Simulation summary

With r²SCAN+U, we obtain for montroseite VO(OH) a computed least direct gap of 0.81 eV.

With r²SCANh, we obtain for triplite LiFe(SO4)F a computed least direct gap of 3.22 eV, a density of 3.39 g/cm³ and an energy above competing phases of 19 meV/atom. Experiment gives LiFe(SO4)F (triclinic, P-1) a density of 3.23 g/cm³.

Calculations on Mg5V3O8 (Amm2) with r²SCAN+U yield a computed least direct gap of 2.30 eV.

With DFT (r2SCAN), we obtain for ZnHf2O5 (Cmc21) a computed least direct gap of 2.19 eV.

Calculations on CuAl2SbO6 (P-1) with r²SCAN+rVV10 yield a computed least direct gap of 0.77 eV.

With DFT (r2SCAN), we obtain for Li3NbO3 (P21/c) a computed least direct gap of 1.88 eV.

With r²SCAN+rVV10, we obtain for Ca2SnS4 (P21/m) a computed least direct gap of 0.76 eV.

With hybrid DFT (HSE06), we obtain for Ag2W6O19 (Cmc21) a computed least direct gap of 2.96 eV, a computed band gap with spin-orbit coupling of 2.90 eV, a density of 7.28 g/cm³ and an energy above competing phases of 26 meV/atom.

Calculations on HgBeTe2 (P42/m) with hybrid DFT (HSE06) yield a computed least direct gap of 2.09 eV and a computed band gap with spin-orbit coupling of 1.91 eV.

Calculations on SrInRhO4 (Pmc21) with DFT (r2SCAN) yield a computed least direct gap of 1.18 eV.

Calculations on BaMnSe2 (Pnma) with DFT (r2SCAN) yield a computed least direct gap of 2.11 eV.

Calculations on Lu2ZnO4 (Pmc21) with DFT (r2SCAN) yield a computed least direct gap of 3.29 eV.

With hybrid DFT (HSE06), we obtain for Na15Sn4ReO18F2 (P-1) a computed least direct gap of 3.92 eV and a computed band gap with spin-orbit coupling of 3.76 eV.

Calculations on Sr3VSb3 (Cmce) with hybrid DFT (HSE06) yield a computed least direct gap of 0.61 eV and a density of 4.63 g/cm³.

With hybrid DFT (HSE06), we obtain for CoGeS3 (C2221) a computed least direct gap of 2.89 eV.

With hybrid DFT (HSE06), we obtain for BiGaCl6 (Cm) a computed least direct gap of 4.14 eV.

With hybrid DFT (HSE06), we obtain for BiO2 (C2/c) a computed least direct gap of 2.40 eV. When it is measured, the band gap is 2.0 eV (powder).

With DFT (r2SCAN), we obtain for FePtTe3 (Pc) a computed least direct gap of 0.29 eV.

Calculations on GaAlO3 (Pna21) with r²SCANh yield a computed least direct gap of 5.17 eV, a density of 5.09 g/cm³ and an energy above competing phases of 21 meV/atom. Experimentally, GaAlO3 (alloy, R-3c) has a band gap of 6.45 eV (film, XPS energy-loss onset).

Calculations on Ti2O3 (Pbcn) with r²SCAN+U yield a computed least direct gap of 1.27 eV.

With hybrid DFT (HSE06), we obtain for TeO2 (P212121) a computed least direct gap of 4.27 eV. In the lab, TeO2 (alpha-TeO2 (paratellurite), P41212) shows a smallest direct gap of 3.79 eV (powder, diffuse reflectance spectroscopy).

Calculations on Sb2TeS2 (R3m) with hybrid DFT (HSE06) yield a computed least direct gap of 0.89 eV.

Calculations on Sn2TeO6 (P21/c) (no spin) with r²SCAN+rVV10 yield a computed least direct gap of 2.21 eV.

Calculations on LiPN2 (P41212) with hybrid DFT (HSE06) yield a computed least direct gap of 5.92 eV.